Simulation summary

When ordered HgSe₀.₅Te₀.₅ (P3m1, trigonal) (constrained to the Cd₂SeTe lattice) is calculated with DFT (PBE), the softest optical mode frequency at q = 0 (negative if unstable) is 15.90 cm⁻¹.

When SnReS₂Se₂ (P2/m, monoclinic) is calculated with MS2 (remark: doubtful: it includes the strain energy of another functional's geometry), the ΔEf is -0.2 eV per atom.

We ran DFT (PBE) on NbSiC₂ (P6₃mc, hexagonal) and found that its lattice constant a is 3.223 Å, its lattice constant c is 11.05 Å, its calculated density is 4.842 g/cc and its mean NN distance is 1.966 Å.

When BaCd₂P₂ (P-3m1, trigonal) (+1.6% biaxial strain parallel to (0001)) is calculated with DFT (PBE) (remark: without LO-TO splitting), the highest phonon wavenumber at q = 0 (without LO–TO splitting) is 241 cm⁻¹. Experimentally, unstrained BaCd2P2 (P-3m1) has a highest zone-centre phonon of 262 cm⁻¹ (powder, Raman).